Calculated properties

cubic BaFeO3 in Pm-3m, spins alternating (110) planes by BLYP -> density of states within about 0.4 eV of the Fermi level 0.284 states/eV per atom, largest spin moment on one atom 3.093 μB, energy relative to the ferromagnetic start 97.93 meV per Fe atom
Ba2SnPbO6 in P4/mmm by DFT (PBEsol) -> energy of formation -2.06 eV per atom
MoSeTe, atomically thin sheet by DFT (PBE) -> mean electron mass 0.61 electron masses
AgYSi2O6 in P4/mmm, at 4 GPa by DFT (PBEsol) -> computed band gap 2.66 eV
monoclinic ordered Si2.5Ge0.5N4 in Pm, -1.5% biaxial strain in the (001) plane by HSE06@PBE -> computed band gap 5.60 eV
tetragonal GdCoAgB2 in I-4m2, at 4 GPa by DFT (PBEsol) -> net moment 1.53 μB per atom
orthorhombic SnO in Pmn21 by PBE+D3(BJ) -> shear modulus (Hill average) 12.95 GPa, Young's modulus (Hill average) 31.92 GPa, energy relative to the P4/nmm structure 84.55 meV/atom
rhombohedral RuFe3Si4 in R3, +0.5% biaxial strain in the (0001) plane by DFT (PBEsol) (remark: without LO-TO splitting) -> top optical phonon 476 cm⁻¹
trigonal Mg2Zn2S3Se in P3m1, +2.4% biaxial strain in the (10-10) plane by GW (G₀W₀@PBE) -> computed smallest direct gap 3.143 eV
MoSSe in P63mc, +0.8% uniaxial strain along [1-100] by TASK -> computed band gap 0.94 eV [experiment: MoSSe (Janus 1H monolayer, P3m1): optical gap 1.75 eV (monolayer, 77 K, photoluminescence)]
RuB2 in Pmmn, -1.6% uniaxial strain along [100] by PET-MAD-S 1.6 (machine-learned potential) -> energy relative to the unstrained cell 2.900 meV/atom, uniaxial stress, positive in tension -6.651 GPa
rhombohedral Sc2Y2AlN5 in R3m, at 15 GPa by PET-OMat-S+D3(BJ) (machine-learned potential) -> volume 11.1 Å³ per atom
trigonal Co2PtSi6 in P-3m1 by MACE-MPA-0 (machine-learned potential) -> shear modulus (Hill average) 48.85 GPa, Young's modulus (Hill average) 133.9 GPa, elastic constant C11 245.6 GPa, elastic constant C12 130.0 GPa, elastic constant C13 137.0 GPa, elastic constant C33 259.2 GPa
BaIn in Pm-3m by r2SCAN meta-GGA -> density of states within about 0.2 eV of the Fermi level 0.729 states/eV per atom, mean Fermi velocity 5.780 10⁵ m/s
orthorhombic LiCaVO4 in Cmcm by PBE+U -> largest spin moment on one atom 0.000 μB
orthorhombic La11Ni4In9 in Cmmm, +2.25% shear strain between [001] and [010] by vdW-DF-C09 -> density of states within about 0.4 eV of the Fermi level 0.728 states/eV per atom